AgMnO2 [C2/m] / LDA (remark: not the ground state) / total magnetic moment per atom: 0.98 μB/atom
Ca2RuPtO6 [C2/m] / r2SCAN / total magnetic moment per atom: 0.20 μB/atom
ScMnNiPt [F-43m], in the ScMnRhPt lattice / r2SCAN / total magnetic moment per atom: 1.25 μB/atom
TiMnRu2 [P4/mmm] / PBEsol / total magnetic moment per atom: 0.79 μB/atom
TiRuAl2 [Fm-3m], in the TiAgAl2 lattice / r2SCAN+D3(BJ)-ATM / total magnetic moment per atom: 0.16 μB/atom
hexagonal FeGe [P6/mmm] / HSE06 / total magnetic moment per atom: 1.35 μB/atom; vs expt.: FeGe (cubic B20, P213): saturation moment per atom = 0.5 μB
VPbO2 [R-3m] / WC / total magnetic moment per atom: 0.45 μB/atom
Fe6SiGe2 [P-62m] / HSE12 (remark: doubtful: it relaxed to a cell whose proportions differ from the given one's by over 8%) / total magnetic moment per atom: 1.97 μB/atom
CoIn [Pm-3m], in the RhIn lattice / LDA / total magnetic moment per atom: 0.18 μB/atom
YCo2GeAs [Fmm2] / optB86b-vdW / total magnetic moment per atom: 0.25 μB/atom
CoNiCu4 [P4/mmm] / r2SCAN / total magnetic moment per atom: 0.30 μB/atom
FeIr5 [Cmmm], uniaxial strain ε = -1.2% along [100] / r2SCAN / total magnetic moment per atom: 0.00 μB/atom
MnPt5 [Cmmm], +2% (010) biaxial strain / HISS / total magnetic moment per atom: 1.09 μB/atom
CoNi2Ag [R-3m] / PBEsol / total magnetic moment per atom: 0.74 μB/atom
Mn2Pb [P63/mmc] / PBEsol+SOC / total magnetic moment per atom: 2.05 μB/atom
InGeCrF6 [P3], +0.75% uniaxial strain along [11-20] / rVV10 / total magnetic moment per atom: 0.33 μB/atom